With HSE06@PBE, we obtain for Lu2GeSiO7 (No. 6) a computed energy gap of 5.84 eV.
Calculations on ordered Ge0.25Si0.75O2 (No. 5) (uniaxially strained by +2.4% along [010]) with AM05 yield an average volume per atom of 13.8 Å3/atom.
Calculations on hexagonal-diamond Ge (uniaxially strained by -1% along [11-20]) with revPBE yield a computed energy gap of 0.00 eV.
With LAK, we obtain for In3AlN4 (Pm) (+3% biaxial strain in the (001) plane, other dimensions held) a computed minimum direct band gap of 0.838 eV.
Calculations on Mg2ZnSe2S (No. 36) with r2SCAN yield an average volume per atom of 23.8 Å3/atom.
With PBE, we obtain for CsH (No. 221) an average volume per atom of 28.2 Å3/atom. As measured, CsH (Fm-3m) has a volume of 32.40 Å³/atom (diffraction).
With PBE, we obtain for Cs2RbF3 (No. 139) (+1.2% isotropic strain within the (110) plane) a lowest ω_opt(Γ) (< 0 if imaginary) of 36.78 cm⁻¹ and an average high-frequency dielectric constant of 2.205.
With revPBE, we obtain for K2BiPb3 (No. 166) an average volume per atom of 38.6 Å3/atom.
With PBEsol, we obtain for ordered Mg0.5Zn0.5S0.5Se0.5 (No. 156) (-1.5% isotropic strain within the (0001) plane) an electron band mass of 0.17 m0.
With r2SCAN, we obtain for NaTlV2O6 (C2/c) a maximum local spin moment of 0.000 μB.
With LDA, we obtain for ordered In0.25Ga0.5Al0.25As (No. 6) (in the InGa2AlP4 lattice) a computed minimum direct band gap of 0.731 eV.
With PET-OMat-S (machine-learned potential), we obtain for ZnNi3O4 (No. 166) (+2% isotropic strain within the (0001) plane) a strain energy of 7.567 meV atom⁻¹ and a half-trace of the in-plane stress tensor (compression negative) of 6.325 GPa.
With rev-vdW-DF2, we obtain for PbSiCSn (No. 25) a computed energy gap of 0.00 eV.
With GFN1-xTB (tight binding), we obtain for GaAl2As3 (No. 119) (uniaxially strained by +2% along [001]) a strain energy of 1.434 meV atom⁻¹ and a uniaxial stress (+ tensile, − compressive) of 1.042 GPa.
With PBEsol, we obtain for HfZr2WC4 (No. 8) an average volume per atom of 11.8 Å3/atom.
Calculations on CuSe2O5 (No. 15) (+1.5% isotropic strain within the (010) plane) with r2SCAN+D3(BJ) (remark: not the ground state; doubtful) yield a maximum local spin moment of 0.648 μB and a strain energy of 0.458 meV atom⁻¹. In the lab, CuSe2O5 (C2/c) shows an ordered moment of 0.52 μB (for Cu, at 6 K, by neutron diffraction, on a single crystal).
With r2SCAN+rVV10, we obtain for ordered In0.5Ga0.5Se (No. 186) a lowest ω_opt(Γ) (< 0 if imaginary) of 17.64 cm⁻¹.
Calculations on ScNi6AsP3 (No. 187) with WC yield an average volume per atom of 12.2 Å3/atom.
Calculations on MoNi2Sn (No. 225) (+0.5% isotropic strain within the (001) plane) with PBEsol yield an average volume per atom of 13.8 Å3/atom.
Calculations on an atomically thin sheet of Bi2S3 with PBEsol yield an ionization potential (IP) of 6.39 eV.
With MS2, we obtain for hexagonal MoTe2 (uniaxially strained by -1% along [11-20]) a computed energy gap of 0.84 eV. Experimentally, unstrained MoTe2 (2H, P63/mmc) has a band gap of 1.0 eV (indirect, bulk).
Calculations on MnCo2TiO6 (No. 146) with PBEsol yield a net magnetic moment μ of 0.30 Bohr magnetons per atom.
With PBEsol, we obtain for PtCoO2 (No. 166) (at p = 4.5 GPa) a volume change of -1.640 %.
With r2SCAN, we obtain for TaTiSi2 (No. 47) (in the ZrTiSi2 lattice) a computed energy gap of 0.00 eV.
Calculations on wurtzite AlN (No. 186) with r2SCAN yield an average volume per atom of 10.4 Å3/atom. As measured, it has a volume of 10.43 Å³/atom (diffraction).
With PBE, we obtain for L12 AuCu3 (+0.8% isotropic strain within the (001) plane) an average DOS within approximately ±0.2 eV of the Fermi level of 0.296 states/eV per atom, a strain energy of 0.536 meV atom⁻¹ and a half-trace of the in-plane stress tensor (compression negative) of 0.836 GPa.
With PBE+D3, we obtain for Mg3BiPAs2 (P-6m2) (remark: doubtful: it includes the strain energy of another functional's geometry) a formation energy of -0.15 eV/atom.
With HSE06@PBE, we obtain for defect chalcopyrite CdGa2Te4 a computed energy gap of 1.66 eV.
Calculations on Cd3PAs (No. 67) with r2SCAN yield an average DOS within approximately ±0.2 eV of the Fermi level of 0.101 states/eV per atom.
With PBEsol, we obtain for In3PAs2 (Imm2) an a-axis lattice constant of 4.256 angstrom, a b lattice parameter of 12.77 angstrom, a c-axis length of 6.012 angstrom, a ρ_calc of 5.339 g cm⁻³ and a ⟨dNN⟩ of 2.578 angstrom.
With PBEsol, we obtain for ZrSiC2 (No. 156) an a-axis lattice constant of 3.316 angstrom, a c-axis length of 11.05 angstrom, a ρ_calc of 4.520 g cm⁻³ and a ⟨dNN⟩ of 1.980 angstrom.
With PBE+U, we obtain for TlInCr4O9 (No. 12) an average volume per atom of 12.0 Å3/atom.